DFT results

LaPdHgGa2 (F222); BEEF-vdW; volume 22 Å³/atom
monoclinic PbSiSnSr₂ (Pm), +2.4% isotropic strain within the (010) plane; optB88-vdW; volume 33 Å³/atom
monoclinic AgCaLaSe₃ (P2₁/m); PET-OMat-S (machine-learned potential); volume 27 Å³/atom
orthorhombic CGe₇ (Pmm2); r2SCAN; volume 20 Å³/atom
tetragonal Cu₂V₃ (I4/mmm); HSE12s; volume 13 Å³/atom
rhombohedral Al₅As₅In₂P₂ (R3m); r2SCAN; volume 24 Å³/atom
rock-salt TiN (Fm-3m); SCAN+rVV10; volume 9 Å³/atom; vs measured: volume 9.51 Å³/atom (diffraction)
tetragonal BaGe₂PdRh (I-4m2); TPSS; volume 21 Å³/atom
orthorhombic AlNPTl (Pmc2₁); SCAN+rVV10; volume 18 Å³/atom
orthorhombic AuBiCs₂ (Cmcm); AM05; volume 44 Å³/atom
rhombohedral Al₂BGa₂Sb₅ (R3m); r²SCAN-L; volume 27 Å³/atom
monoclinic ordered PdSi₀.₅Ge₀.₅S₃ (Cm); optB88-vdW; volume 21 Å³/atom
Nb2WMo (P4/mmm); r2SCAN; volume 17 Å³/atom
D022 TaNi3 (I4/mmm), -2.4% biaxial strain in the (001) plane; HSE06; volume 12 Å³/atom; vs measured: unstrained TaNi3 (I4/mmm): volume 12.26 Å³/atom (diffraction)
cubic N₄ScZr₃ (Pm-3m); AM05; volume 12 Å³/atom
monoclinic CaGeK₂S₄Sn (Cm); r2SCAN; volume 26 Å³/atom
TaMo2N3 (Amm2); PBEsol; volume 10 Å³/atom
Pd3Cu5 (Cmmm), +2.4% uniaxial strain along [001]; SevenNet-0 (machine-learned potential) (remark: doubtful: it relaxed to a cell whose proportions differ from the given one's by over 8%); volume 13 Å³/atom
orthorhombic InP₂Rb₃ (Ibam); r²SCAN+D4+SOC; volume 34 Å³/atom
BaSrCaFeO5 (Imm2), at 4 GPa; HSE06; volume 13 Å³/atom
orthorhombic CuKS (Cmcm); WC; volume 21 Å³/atom
hexagonal Se₂TlY (P6₃/mmc); PET-OMat-S (machine-learned potential); volume 30 Å³/atom
rhombohedral Li₃SSe₃Ta (R3m); r2SCAN; volume 30 Å³/atom
tetragonal AgAu₃Cu₂ (P4/mmm); PBEsol; volume 15 Å³/atom